{"compound": "P2Se", "space_group": "P2_1/m", "system": "under biaxial strain of -1.5% in the (001) plane", "method": "rVV10", "V/N [A^3/atom]": 22.0}
{"compound": "HfTiMoAu", "space_group": "P4mm", "method": "MACE-MPA-0 (machine-learned potential)", "bulk elastic modulus [GPa]": 144}
{"compound": "CsGeSe3", "space_group": "P-1", "method": "PET-MAD-S 1.6+D3(BJ) (machine-learned potential)", "ΔH_f [eV/atom]": -0.75}
{"compound": "Sc3VO4Br4", "space_group": "Fmm2", "system": "at 6 GPa", "method": "HSE06+D3(BJ)", "lowest zone-center optical phonon frequency (negative if imaginary) [1/cm]": 49.32}
{"compound": "beta-cristobalite SiO2", "space_group": "I-42d", "system": "+2% uniaxial strain along [110]", "method": "HSE06+BSE", "binding energy E_b of the lowest-energy direct exciton [eV]": 1.322, "n at 589 nm including e–h interaction": 1.528, "experimental value": "unstrained SiO2 (amorphous): refractive index = 1.46 (infrared); unstrained SiO2 (α-quartz, P3121): exciton binding energy = 0.6 eV (single crystal, approximate, absorption edge minus first exciton peak)"}
{"compound": "BaZnO2", "space_group": "Cmcm", "system": "+1% biaxial strain in the (010) plane", "method": "PET-OMAD-S+D3(BJ) (machine-learned potential)", "V/N [A^3/atom]": 15.0, "experimental value": "unstrained BaZnO2 (P3121): volume = 16.84 Å³/atom (diffraction)"}
{"compound": "Ti3TaZn2", "space_group": "P-3m1", "method": "PET-MAD-S 1.6 (machine-learned potential)", "G_VRH [GPa]": 46.00, "E_VRH [GPa]": 122.2, "C11 [GPa]": 185.4, "C12 [GPa]": 95.86, "C13 [GPa]": 79.56, "C33 [GPa]": 185.2}
{"compound": "ZrGe", "space_group": "Cmcm", "system": "+3% biaxial strain in the (001) plane", "method": "OFR2", "calculated E_gap [eV]": 0.00, "experimental value": "unstrained ZrGe (Pnma): band gap = 0 eV (metallic, no gap)"}